Computed values

Calculations on alpha-KBH4 (F-43m, no. 216) ([110] axis strained uniaxially by +2%) with r²SCAN yield a calculated minimum direct band gap of 6.761 eV. With HSE06@PBE, we obtain for Br6 Cs2 Pb1 Zn1 (Pmm2, no. 25) a calculated minimum direct band gap of 2.533 eV. Calculations on chalcopyrite LiInTe2 (I-42d) with HSE06@PBE yield a calculated minimum direct band gap of 2.030 eV. When it is measured, the band gap is 1.5 eV (tetragonal, direct). Calculations on Cd1 S2 Se1 Zn2 (I-4m2, no. 119) ([100] axis strained uniaxially by +1%) with r²SCAN yield a calculated minimum direct band gap of 1.842 eV. Calculations on NaAgH2S2 (Pccm) with HSE yield a calculated minimum direct band gap of 3.152 eV. With WC, we obtain for an ultrathin sheet of I3 Y1 (using the BiI3 cell parameters) a calculated minimum direct band gap of 3.223 eV. Calculations on ordered CdSe0.4Te0.6 (I-4m2, no. 119) (pressurized to 1 GPa) with HSE yield a calculated minimum direct band gap of 1.323 eV. With TPSS, we obtain for Ge1 Hf2 O8 Zr1 (P2/m, no. 10) (-1.5% equibiaxial strain in (001), other strain components zero) a calculated minimum direct band gap of 2.942 eV. With DFT-LDA, we obtain for an ultrathin sheet of Cd1 Mo1 O6 Se1 (+1.5% in-plane biaxial strain) a calculated minimum direct band gap of 3.369 eV. With GGA-PBE, we obtain for ordered GaP0.25As0.75 (I-42m, no. 121) (under biaxial strain of -4.5% in the (001) plane) a calculated minimum direct band gap of 0.680 eV. When GaP0.25As0.75 (alloy, F-43m) is measured, the band gap is 1.72 eV (film, photoluminescence). Calculations on ScIn2AlO6 (R3) (+2% uniaxial strain along [0001], other dimensions held) with RPBE yield a calculated minimum direct band gap of 2.709 eV. With HSE06@PBE, we obtain for Al1 As1 Ga2 P2 (P3m1, no. 156) (-3.6% equibiaxial strain in (0001), other strain components zero) a calculated minimum direct band gap of 2.467 eV. With GGA-PBE, we obtain for Ca2 O6 Sc1 V1 (I4/m, no. 87) (+2% equibiaxial strain in (001), other strain components zero) a calculated minimum direct band gap of 1.484 eV. With GGA-PBEsol, we obtain for tetragonal TlS (I4/mcm) (on the lattice of TlSe) a calculated minimum direct band gap of 0.839 eV. Experiment gives unstrained TlS (α-NaFeO2 type, R-3m) an optical gap of 1.0 eV (normal conditions, approximate, optical absorption). Calculations on Al1 Ga1 In1 P3 (P3m1, no. 156) with HSE06@PBE yield a calculated minimum direct band gap of 1.917 eV. Calculations on CaCdBr4 (C2/m) with HSEsol yield a calculated minimum direct band gap of 4.145 eV. With DFT-LDA, we obtain for Se3Cl2 (P21/c) (-1.2% uniaxial strain along [100]) a calculated minimum direct band gap of 1.578 eV. With GGA-PBE, we obtain for chalcopyrite MgSiN2 (pressurized to 7.5 GPa) a calculated minimum direct band gap of 3.689 eV. Experimentally, MgSiN2 (Pna21) has a smallest direct gap of 6.35 eV (film, optical transmittance). Calculations on B4 N1 P3 (Pmm2, no. 25) with PBE+D3 yield a calculated minimum direct band gap of 0.768 eV. Calculations on In5 N6 Sc1 (P31m, no. 157) (using the In5AlN6 cell parameters) with PBE0 yield a calculated minimum direct band gap of 2.521 eV. With vdW-DF-C09, we obtain for Bi1 Li3 (P63/mmc, no. 194) a calculated minimum direct band gap of 0.825 eV. Calculations on Al2 La1 O6 Y1 (I-42m, no. 121) with r²SCAN yield a calculated minimum direct band gap of 4.219 eV. With DFT-LDA, we obtain for As1 Ga3 O12 P2 (C2, no. 5) (under biaxial strain of -0.8% in the (001) plane) a calculated minimum direct band gap of 3.801 eV. With mBJ, we obtain for Y2ScGaN4 (R-3m) (-1.5% uniaxial strain along [1-100]) a calculated minimum direct band gap of 2.212 eV. Calculations on cubic perovskite BaZrO3 ([001] axis strained uniaxially by +1.5%) with HSE06@PBE yield a calculated minimum direct band gap of 5.219 eV. When unstrained BaZrO3 (cubic perovskite, Pm-3m) is measured, the smallest direct gap is 4.86 eV (UV-visible transmittance). With GGA-PBEsol, we obtain for InGa2AlSe6 (Cm) a calculated minimum direct band gap of 0.706 eV. Calculations on Ba2 Sb2 Zn1 (Ibam, no. 72) (under biaxial strain of +1% in the (001) plane) with HSE06@PBE yield a calculated minimum direct band gap of 0.988 eV. Calculations on Zn6S3Te2Se (P31m) with revPBE+D3 yield a calculated minimum direct band gap of 1.050 eV. With DFT-LDA, we obtain for Ge1 O6 Si2 (C222, no. 21) (using the SnSi2O6 cell parameters) a calculated minimum direct band gap of 4.353 eV. Calculations on Cd1 Hg5 Te6 (C2, no. 5) (under biaxial strain of +1% in the (001) plane) with DFT-LDA yield a calculated minimum direct band gap of 0.488 eV. Calculations on Ca4 O6 Pt1 (R-3c, no. 167) (using the Sr4PtO6 cell parameters) with HSE06@PBE yield a calculated minimum direct band gap of 3.893 eV. Calculations on Al1 Ga2 O6 Sc1 (R3, no. 146) with r²SCAN yield a calculated minimum direct band gap of 4.602 eV.